Calculated properties

MnCd3O4 in P4/mmm by PBE -> volume 13.1 Å³/atom
FePt2Ni in P4/mmm, +0.75% shear strain between [100] and [001] by revPBE -> density of states within about 0.2 eV of the Fermi level 0.785 states/eV per atom, mean Fermi velocity 3.684 10⁵ m/s, spin polarisation near the Fermi level -54.73 %, largest spin moment on one atom 3.259 μB
rutile-type calcium bromide in P42/mnm, at 3 GPa by r2SCAN -> lattice constant a 6.616 Å, lattice constant c 4.257 Å, density 3.563 g/cm³, mean distance to the nearest neighbour 2.809 Å, shortest distance from Ca to its first shell of neighbours 2.809 Å, longest distance from Ca to its first shell of neighbours 2.832 Å; vs expt.: CaBr2 (orthorhombic, Pnnm) at ambient pressure: density 3.353 g/cm³ (298 K)
In2O3 in Pbcn, +1.5% biaxial strain in the (001) plane by LDA -> mean electron effective mass 0.12 m_e; vs expt.: unstrained In2O3 (cubic, Ia-3): electron mass 0.3 m_e
PrPd2Sb2 in I4/mmm by MACE-MPA-0 (machine-learned potential) (remark: without LO-TO splitting) -> highest zone-center phonon frequency 192 cm-1
O4 Si1 Sn1 in C2221, +1.6% uniaxial strain along [100] by PBE -> static dielectric constant 5.3
HfMoSe4 in P-4m2 by PBE -> formation energy -0.48 eV/atom
Ba2 Fe1 O6 Sn1 in P4/mmm, -0.75% uniaxial strain along [001] by PBE -> largest spin moment on one atom 3.124 μB
westerveldite (iron arsenide) by PBE -> net magnetic moment 0.00 μB/atom
N3 Sc2 Y1 in P-3m1, -4.5% biaxial strain in the (0001) plane by r2SCAN -> density of states within about 0.2 eV of the Fermi level 0.015 states/eV per atom
As6 Re4 S3 in R3m, -2% uniaxial strain along [11-20] by MACE-MPA-0 (machine-learned potential) -> volume 19.2 Å³/atom
HfTi4N5 in R-3m, +0.75% uniaxial strain along [11-20] by PBE -> lattice constant a 3.059 Å, lattice constant c 37.15 Å, density 7.248 g/cm³, mean distance to the nearest neighbour 2.146 Å, shortest distance from N to its first shell of neighbours 2.131 Å, longest distance from N to its first shell of neighbours 2.222 Å
palladium in Fm-3m by r2SCAN -> volume 15.0 Å³/atom; vs expt.: volume 14.71 Å³/atom (diffraction)
Ga1 In2 P3 in P3m1, +1% biaxial strain in the (0001) plane by HSE06@PBE -> calculated smallest direct gap 1.238 eV
C2 Ge2 Hf1 Si3 in P3m1 by MACE-MPA-0 (machine-learned potential) -> elastic constant C11 196.7 GPa, elastic constant C12 82.89 GPa, elastic constant C13 79.61 GPa, elastic constant C33 230.8 GPa, elastic constant C44 -115.7 GPa
Fe1 Nd1 Ni4 in P-6m2, -2.4% uniaxial strain along [0001] by MACE-MPA-0 (machine-learned potential) -> volume 14.4 Å³/atom
nickel niobate in P-1 by PET-OMat-S (machine-learned potential) -> lowest optical phonon at the zone centre (negative if imaginary) 88.65 cm⁻¹
C3 O8 Sn1 in C2 by r2SCAN -> formation energy -1.09 eV/atom
Fe3NiB2 in Fmm2, -1% biaxial strain in the (001) plane by LDA -> volume 8.2 Å³/atom
Bi1 Sb1 Se1 Te2 in R3m by PBE+D3(BJ) -> volume 30.7 Å³/atom
F3 Li1 Mg1 in Pm-3m by SevenNet-l3i5 (machine-learned potential) -> volume 11.9 Å³/atom
C1 Hf3 N3 Ti1 in P4mm, +2% biaxial strain in the (110) plane by r2SCAN (remark: doubtful) -> energy relative to the unstrained cell 15.84 meV/atom
Al1 N2 Sc1 in P3m1 by HSE06 -> calculated band gap 4.49 eV
NbAs in I41md by PBEsol -> volume 17.2 Å³/atom; vs expt.: volume 17.39 Å³/atom (diffraction)